First-principles data

Q: What does DFT (r2SCAN) give for CoPd2Pt8 (C2/m)?
A: The magnetic moment per atom is 0.43 μB/atom.

Task: estimate the r2SCAN+U result for Ca3Mo2O7 (Cc).
Answer: magnetic moment per atom 0.00 μB/atom

Task: estimate the DFT (r2SCAN) result for Ni2Rh4IrPt2 (C2/m).
Answer: magnetic moment per atom 0.51 μB/atom

Q: What does DFT (r2SCAN) give for double perovskite Ca3OsO6?
A: The magnetic moment per atom is 0.00 μB/atom.

Q: What does r2SCAN+rVV10 give for C17H13ClCuN2O6 (P-1)?
A: The magnetic moment per atom is 0.03 μB/atom.

Task: estimate the r2SCAN+U+rVV10 result for RbFeBr3 (P-1).
Answer: magnetic moment per atom 0.00 μB/atom

Task: estimate the DFT (r2SCAN) result for Sc4FePt3 (P4/mmm).
Answer: magnetic moment per atom 0.16 μB/atom

Q: What does r2SCAN+rVV10 give for C12H10CuN12 (P-1)?
A: The magnetic moment per atom is 0.03 μB/atom.

Q: What does DFT (r2SCAN) give for Fr2NaMnH6 (P-3m1)?
A: The magnetic moment per atom is 0.00 μB/atom.

Q: What does r2SCAN+rVV10 give for EuMg2Sb2 (P-3m1)?
A: The magnetic moment per atom is 0.00 μB/atom.
In the lab, EuMg2Sb2 (P-3m1) shows a saturation moment per atom of 1.4 μB (trigonal CaAl2Si2-type, single crystal, in a saturating field, 1.8 K, isothermal magnetization up to 5.5 T).

Task: estimate the DFT (r2SCAN) result for Ag4PdF5 (I4/m).
Answer: magnetic moment per atom 0.00 μB/atom

Q: What does DFT (r2SCAN) give for MnPdSi (Pnma)?
A: The magnetic moment per atom is 1.09 μB/atom.

Task: estimate the r2SCAN+rVV10 result for Cs2NpPuSe4 (P2/m).
Answer: magnetic moment per atom 1.12 μB/atom

Q: What does r2SCAN+U give for Sr2CrNbO6 (C2/m)?
A: The magnetic moment per atom is 0.00 μB/atom.

Task: estimate the DFT (r2SCAN) result for MoCr4Al (F-43m).
Answer: magnetic moment per atom 0.00 μB/atom

Task: estimate the r2SCAN+U result for SrNi3Pd4O12 (Im-3).
Answer: magnetic moment per atom 0.29 μB/atom

Task: estimate the r2SCAN+U result for CaCrF4 (I4/mcm).
Answer: magnetic moment per atom 0.67 μB/atom

Q: What does DFT (r2SCAN) give for RhPt6Zn (P4/mmm)?
A: The magnetic moment per atom is 0.33 μB/atom.

Q: What does DFT (r2SCAN) give for ScZrGe (P-62m)?
A: The magnetic moment per atom is 0.00 μB/atom.

Q: What does r2SCAN+rVV10 give for Na3Ac2USe6 (C2/m)?
A: The magnetic moment per atom is 0.25 μB/atom.

Q: What does r2SCAN+U give for Sr3Fe2GeO9 (P-3m1)?
A: The magnetic moment per atom is 0.56 μB/atom.

Q: What does r2SCAN+U give for NiV2O6 (Amm2)?
A: The magnetic moment per atom is 0.00 μB/atom.

Task: estimate the DFT (r2SCAN) result for MnRh4Al5 (P4/mmm).
Answer: magnetic moment per atom 0.28 μB/atom

Q: What does DFT (r2SCAN) give for EuCr2As2 (I4/mmm)?
A: The magnetic moment per atom is 0.00 μB/atom.

Task: estimate the r2SCAN+rVV10 result for Am2Br5 (P21/m).
Answer: magnetic moment per atom 1.86 μB/atom

Q: What does r2SCAN+U give for Rb2InMoF6 (Fm-3m)?
A: The magnetic moment per atom is 0.00 μB/atom.

Task: estimate the r2SCAN+U+rVV10 result for CrF5 (C2/c).
Answer: magnetic moment per atom 0.17 μB/atom

Task: estimate the r2SCAN+U result for BaInNpBr6 (P-31c).
Answer: magnetic moment per atom 0.44 μB/atom

Task: estimate the r2SCAN+rVV10 result for LiAgUTe3 (Cmcm).
Answer: magnetic moment per atom 0.00 μB/atom

Q: What does DFT (r2SCAN) give for Ba2Cu3O5 (Immm)?
A: The magnetic moment per atom is 0.00 μB/atom.

Q: What does DFT (r2SCAN) give for Ti2AuGa (Cmmm)?
A: The magnetic moment per atom is 0.00 μB/atom.

Q: What does DFT (r2SCAN) give for CoZr3Se6 (R-3)?
A: The magnetic moment per atom is 0.00 μB/atom.